Computed values

1. (11-20)-oriented trigonal B2NP surface [P3m1, no. 156], slab thickness = 5.8 Å: hybrid DFT (HSE06) ionization potential 5.78 eV
2. (11-20)-oriented trigonal ordered Mg0.25Zn0.75O surface [P3m1, no. 156], slab thickness = 4.9 Å: DFT (PBEsol) ionization potential 5.84 eV
3. (001)-oriented monoclinic hafnium dioxide surface [P21/c, no. 14], slab thickness = 10.3 Å: DFT (PBE) ionization potential 7.12 eV
4. InAs, (110) film, about 9 Å thick, with N for the outermost As: DFT (PBEsol) ionization potential 4.86 eV
5. Ga2In4Se3S3, two-dimensional crystal: PBE0@PBE ionization potential 6.89 eV
6. orthorhombic GaCl2 (digallium tetrachloride) [Pnna, no. 52], (001)-oriented surface, slab thickness = 9.5 Å: DFT (PBE) ionization potential 6.92 eV
7. rhombohedral InTe (indium(II) telluride) [R3m, no. 160], two-dimensional crystal, 2-layer slab: DFT (LDA) (remark: doubtful) ionization potential 5.22 eV
8. (001)-oriented tetragonal Li4NF surface [I41/a, no. 88], slab thickness = 9.8 Å: LAK ionization potential 2.57 eV
9. Si3H, two-dimensional crystal: DFT (LDA) ionization potential 4.74 eV
10. SrS, (001) film, about 9 Å thick, with Ba for the outermost Sr: DFT (LDA) ionization potential 3.81 eV
11. (100)-oriented monoclinic GaAlO3 surface, slab thickness = 5.9 Å: DFT (PBE) ionization potential 7.15 eV
12. rhombohedral BiSbSeTe2 [R3m, no. 160], two-dimensional crystal, 3-layer slab: DFT (PBE) (remark: doubtful) ionization potential 4.92 eV
13. In3P2As [I-4m2], (100) surface, 6.4 Å film: DFT (PBE) ionization potential 5.07 eV
14. (001)-oriented monoclinic ordered Zr0.5Ti0.5O2 surface [P2/c, no. 13], slab thickness = 7.6 Å: DFT (PBEsol) ionization potential 6.18 eV
15. (100)-oriented orthorhombic ordered Sn0.5Si0.5 surface [Pmma, no. 51], film thickness: 6.4 Å, termination: H: DFT (PBE) ionization potential 4.07 eV
16. (11-20)-oriented trigonal LiAg2Cl2Br surface [P3m1, no. 156], slab thickness = 7.7 Å: DFT (PBE) ionization potential 6.16 eV
17. CdCl2-type cobalt dichloride, two-dimensional crystal, 2-layer slab: rVV10 ionization potential 6.59 eV
18. (100)-oriented rutile titanium(IV) oxide surface [P42/mnm, no. 136], slab thickness = 11.5 Å: DFT (PBE) ionization potential 7.61 eV; vs experiment: TiO2 (P42/mnm): ionisation energy 8 eV ((110) face)
19. (110)-oriented rocksalt lead monotelluride surface, slab thickness = 4.6 Å: DFT (PBE) ionization potential 4.76 eV; vs experiment: PbTe (Fm-3m): ionisation energy 5 eV (sum of gap and electron affinity)
20. (100)-oriented tetragonal AlGa2P3 surface [I-4m2, no. 119], slab thickness = 3.9 Å: PBEsol+D3(BJ) ionization potential 5.78 eV
21. (110)-oriented thortveitite-type indium digermanate surface [C2/m, no. 12], slab thickness = 5.3 Å: HSE06@PBE (remark: doubtful: the step to a band edge, which was taken from another method's bands, may not hold here) ionization potential 8.82 eV
22. (010)-oriented monoclinic ordered GeS0.5Te0.5 surface [Cm, no. 8], slab thickness = 6.0 Å: MS2 ionization potential 5.11 eV
23. GeSb2SeTe3 [R3m], sheet, 1 layer: DFT (LDA) ionization potential 5.31 eV
24. (11-20)-oriented rhombohedral GaInPAs surface [R3m, no. 160], slab thickness = 6.1 Å: hybrid DFT (HSE06) ionization potential 5.45 eV